Calculated properties

[DFT (PBE)] CaMgScGe2 [Cmmm, #65]: volume per atom = 22 A^3/atom
[DFT-LDA] ZrSn3Se8 [P-3m1, #164], freestanding sheet, 2 ML: electron affinity = 6.0 eV
[DFT (PBEsol)] Fe2Co6NiSi3 [P-3m1, #164]: average DOS within approximately ±0.4 eV of the Fermi level = 0.862 states/eV per atom, spin polarization near EF = -44.29 %, maximum local spin moment = 2.733 μ_B
[DFT (PBE)] SnSi3CGe3 [R3m, #160], neutral V(Ge) (site 3 of 3), 32-atom simulation cell: average DOS within approximately ±0.4 eV of the Fermi level = 0.100 states/eV per atom
[DFT (PBEsol)] L12 AuCu3, neutral V(Au), 32-atom simulation cell, Cu-rich chemical potentials: formation energy E_f = 1.6 eV
[r2SCAN+rVV10] 3R-MoS2 [R3m], sheet, 2 layers (remark: doubtful): electron affinity = 4.2 eV; vs experiment: MoS2 (P63/mmc): electron affinity 4 eV
[LAK] BeZn2S3 (11-20) surface [P3m1, #156], thickness t = 3.7 Å: E_vac − E_VBM = 6.7 eV
[DFT (PBE)] Li2PtSb [F-43m, #216], Si(Sb), 1 of 8 replaced: average DOS within approximately ±0.4 eV of the Fermi level = 0.306 states/eV per atom
[DFT (PBE)] Fe3Co2Ni (100) surface [Cmmm, #65], thickness t = 7.8 Å: specific surface energy = 2.2 J/m^2
[DFT (PBEsol)] AlB3N2P2 [Cm], (010) surface, 4.6 Å film: specific surface energy = 1.0 J/m^2
[HSE06 hybrid DFT] carobbiite (potassium fluoride), (001) surface plane, thickness t = 10.6 Å: calculated E_gap = 6.7 eV; vs experiment: bulk KF (Fm-3m): band gap 10.8 eV
[r2SCAN meta-GGA] CoNiSi4 [P4/mmm], neutral Si vacancy, 24-atom cell, from the pure elements: formation energy E_f = 2.3 eV
[DFT (PBEsol)] Cu2InAlO4 [P-3m1, #164]: E_f = -1.5 eV/atom
[MACE-MPA-0 (machine-learned potential)] K2BiAsSnS6 [P3, #143]: Voigt–Reuss–Hill shear modulus = 9.97 GPa, Young's modulus E in the Hill approximation = 26.45 GPa, largest normal-mode wavenumber at the simulation cell's Brillouin-zone center = 317.7 1/cm, E_mix (ref. K2As2SnS6 and K2Bi2SnS6, both P-3) = 26.41 meV atom⁻¹, Poisson's ratio (Voigt–Reuss–Hill average) = 0.327, polycrystalline P-wave velocity = 3.254 km s⁻¹
[HSE06 hybrid DFT] BiSbSeTe2 [R3m, #160], freestanding sheet, 2 ML: calculated E_gap = 0.8 eV
[BLYP+D3(BJ)] chalcopyrite-type zinc silicon phosphide, neutral Si(Zn), 32-atom simulation cell: calculated widest gap in the density of states around EF = 1.039 eV, calculated gap between the highest occupied and lowest unoccupied levels = 0.000 eV; vs experiment: ZnSiP2 (chalcopyrite, I-42d): band gap 2.1 eV (earlier experiments on single crystals)